Computed values

Crystal & Space group & System & Theory & Remark & Result & lab value \\
\hline
cesium nickel oxide Cs$_{2}$NiO$_{4}$ & Pnma, No. 62 & - & r2SCAN & - & ρ 4.44 g cm⁻³; E$_{compound}$ − E$_{competing}$ phases 203 meV per atom; energy of cohesion 3.45 eV/atom & - \\
La3 O7 & Cm, No. 8 & - & r2SCAN & the magnetic order is undecided & site magnetic moment (max.) 0.35 μB; net magnetization 0.07 T; energy change from FM to the most stable non-FM ordering 0.0 meV per magnetic atom & - \\
Bi15MoAs8S12 & P3m1 & - & r2SCAN+rVV10 & - & shear modulus G 26 GPa; modulus of elasticity in tension 65 GPa & - \\
Ag1 B8 Hf2 In5 O24 & P-1, No. 2 & - & r2SCAN & - & ρ 5.86 g cm⁻³; E$_{compound}$ − E$_{competing}$ phases 37 meV per atom; energy of cohesion 6.09 eV/atom & - \\
spinel MgCo$_{2}$O$_{4}$ & - & - & r2SCAN+U & - & bulk elastic modulus 215 GPa & - \\
Br1 Se1 Ta1 & C2/m, No. 12 & - & anisotropic Eliashberg theory in PBEsol & - & T$_{c}$ obtained by solving the anisotropic Eliashberg equations 5.2 K & - \\
RuCuGe2 & Pmn21 & - & r2SCAN & - & calculated band-gap energy 0.00 eV & - \\
tantalum tungsten rhenium nitride Ta$_{3}$W$_{12}$ReN$_{24}$ & P-31m, No. 162 & rich: N & r2SCAN & - & γ (most stable face and termination, N-rich limit) 1.45 J/m2; work function Φ for the most stable facet and termination at the N-rich limit 6.62 eV & - \\
ruthenium boride Ru$_{3}$B$_{2}$ & P-62m, No. 189 & (10-10) slab & r2SCAN & - & surface energy 3.18 J/m2 & - \\
F1 O8 P1 W2 & C2, No. 5 & - & HSE06+D3 & - & enthalpy of formation -2.17 eV/atom & - \\
Ti-Al compound Ti$_{3}$Al & P6$_{3}$/mmc, No. 194 & - & r2SCAN & - & bulk elastic modulus 121 GPa & bulk modulus 113 GPa \\
InGaSb2 & Pmc21 & - & r2SCAN+rVV10 & - & enthalpy of formation -0.18 eV/atom & - \\
Ac3Ge2C12 & P-3m1 & - & r2SCAN+D4 & - & ρ 6.16 g cm⁻³; E$_{compound}$ − E$_{competing}$ phases 35 meV per atom; DOS at the Fermi level 0.28 per eV per atom & - \\
lanthanum tungsten molybdenum nitride La$_{2}$WMoN$_{6}$ & C2, No. 5 & - & r2SCAN & - & cell volume per atom 16.5 A^3/atom & - \\
KSbS2 & C2/c & - & HSE06 & - & net magnetic moment μ 0.00 μ_B/atom & - \\
Lu-Ni compound LuNi & Cmcm, No. 63 & elements: metals & r2SCAN & another defect is cheaper & lowest antisite pair formation energy 4.36 eV & - \\